Simulation summary

We ran HSE06+D3 on LaB2N3 (P6/mmm) and found that its cell volume per atom is 15.3 Å3/atom.

We ran DFT-r2SCAN on AcTcSi (P4/nmm) and found that its cell volume per atom is 23.7 Å3/atom.

We ran DFT-PBE on BaAg2Al2 (I4/mmm) and found that its cell volume per atom is 24.3 Å3/atom.

We ran DFT-r2SCAN on Y2NiRu (Pm-3m) and found that its cell volume per atom is 19.4 Å3/atom.

When RuIrP (Pnma) is calculated with DFT-r2SCAN, the cell volume per atom is 14.2 Å3/atom.

When HfIr2Pt (P4/mmm) is calculated with DFT-r2SCAN, the cell volume per atom is 15.4 Å3/atom.

In the lab, FeS2 (Pa-3) shows a volume of 13.24 Å³/atom (diffraction). We ran r2SCAN+rVV10 on iron pyrite (FeS2) and found that its cell volume per atom is 13.0 Å3/atom.

When YRuGe (P4/nmm) is calculated with DFT-r2SCAN, the cell volume per atom is 19.8 Å3/atom.

When Mg3ZnGaTaO8 (R3m) is calculated with DFT-r2SCAN, the cell volume per atom is 10.8 Å3/atom.

We ran DFT-r2SCAN on B8 barium oxide and found that its cell volume per atom is 21.1 Å3/atom.

Experiment gives AlH3 (Pnnm) a volume of 9.52 Å³/atom (293 K, diffraction). We ran DFT-r2SCAN on AlH3 (R-3c) and found that its cell volume per atom is 8.3 Å3/atom.

When MoP (P-6m2) is measured, the volume is 14.35 Å³/atom (diffraction). When hexagonal molybdenum phosphide is calculated with DFT-r2SCAN, the cell volume per atom is 14.4 Å3/atom.

Measurements on CaZrO3 (Pnma) find a volume of 12.87 Å³/atom (diffraction). When orthorhombic CaZrO3 (Pnma) is calculated with DFT-r2SCAN, the cell volume per atom is 12.9 Å3/atom.

When delafossite AgRhO2 is calculated with DFT-r2SCAN, the cell volume per atom is 12.8 Å3/atom.

Experimentally, ZrGa2 (Cmmm) has a volume of 17.69 Å³/atom (diffraction). When ZrGa2 (I4/mmm) is calculated with DFT-r2SCAN, the cell volume per atom is 17.9 Å3/atom.

We ran DFT-r2SCAN on Y2MgSe4 (Fd-3m) and found that its cell volume per atom is 28.1 Å3/atom.

When Ba2Se2S (I41md) is calculated with r2SCAN+rVV10, the cell volume per atom is 29.8 Å3/atom.

When TbCo2Ge2 (I4/mmm) is measured, the volume is 16.00 Å³/atom (diffraction). We ran DFT-r2SCAN on TbCo2Ge2 (I4/mmm) and found that its cell volume per atom is 15.8 Å3/atom.

As measured, NaOH (P21/m) has a volume of 10.98 Å³/atom (diffraction). When NaOH (P21) is calculated with r2SCAN+rVV10, the cell volume per atom is 9.5 Å3/atom.

We ran DFT-r2SCAN on Tb2ErNi2 (C2/m) and found that its cell volume per atom is 22.1 Å3/atom.

When Gd3Sc3OsPd2 (P-62m) is calculated with DFT-r2SCAN, the cell volume per atom is 22.8 Å3/atom.

We ran r2SCAN+rVV10 on TlCaCl3 (Cmcm) and found that its cell volume per atom is 27.6 Å3/atom.

When Ba2ZnCl6 (P21/c) is calculated with r2SCAN+rVV10, the cell volume per atom is 25.7 Å3/atom.

We ran DFT-r2SCAN on ordered Ba0.5Sr0.5O (P4mm) and found that its cell volume per atom is 19.4 Å3/atom.

When Cs6LaSc(AsO4)4 (Pm) is calculated with DFT-r2SCAN, the cell volume per atom is 18.4 Å3/atom.

We ran DFT-PBE on Pa3Ir (Pm-3m) and found that its cell volume per atom is 22.6 Å3/atom.

When AcMg2Pd2 (P4/nmm) is calculated with DFT-r2SCAN, the cell volume per atom is 22.8 Å3/atom.

When Ba2MgGe2 (P4/mbm) is calculated with DFT-r2SCAN, the cell volume per atom is 31.2 Å3/atom.

Measurements on BaIn2O4 (P21/c) find a volume of 14.68 Å³/atom (diffraction). We ran DFT-r2SCAN on BaIn2O4 (P2/c) and found that its cell volume per atom is 16.6 Å3/atom.

We ran r2SCAN+rVV10 on AlHF2 (C2/c) and found that its cell volume per atom is 9.9 Å3/atom.

When CsBi2F7 (C2/c) is calculated with DFT-r2SCAN, the cell volume per atom is 17.5 Å3/atom.

We ran r2SCAN+D4 on LuSBr (Pmmn) and found that its cell volume per atom is 28.2 Å3/atom.